Calculated properties

Experiment gives unstrained ZnO (wurtzite, P63mc) an electronic permittivity of 3.75 and a refractive index of 2 (300 K). When BCT-zinc monoxide (+2% [001] uniaxial strain) is calculated with PBE (remark: doubtful), the average high-frequency dielectric constant is 5.249 and the directionally averaged long-wavelength refractive index is 2.291. In experiments on unstrained GeO2 (P42/mnm), the electronic permittivity is 4.1 (in the basal plane). In experiments on unstrained GeO2 (tetragonal, rutile, P42/mnm), the refractive index is 2.05. We ran PBEsol on rutile germanium(IV) oxide in P4_2/mnm (under biaxial strain of +2% in the (001) plane) (remark: doubtful) and found that its average high-frequency dielectric constant is 4.794 and its directionally averaged long-wavelength refractive index is 2.189. Measurements on unstrained GaAs (F-43m) find an electronic permittivity of 10.7 (far-infrared ellipsometry). When gallium monoarsenide in P6_3mc (at the lattice parameters of GaP) is calculated with PBEsol (remark: doubtful), the average high-frequency dielectric constant is 11.48. In the lab, unstrained CdS (hawleyite, F-43m) shows a refractive index of 2.5 (at 589 nm). In the lab, unstrained CdS (zincblende, F-43m) shows an electronic permittivity of 5.27. When zinc-blende cadmium monosulfide in F-43m (under biaxial strain of -0.5% in the (001) plane) is calculated with PBE (remark: doubtful), the average high-frequency dielectric constant is 6.248 and the directionally averaged long-wavelength refractive index is 2.500.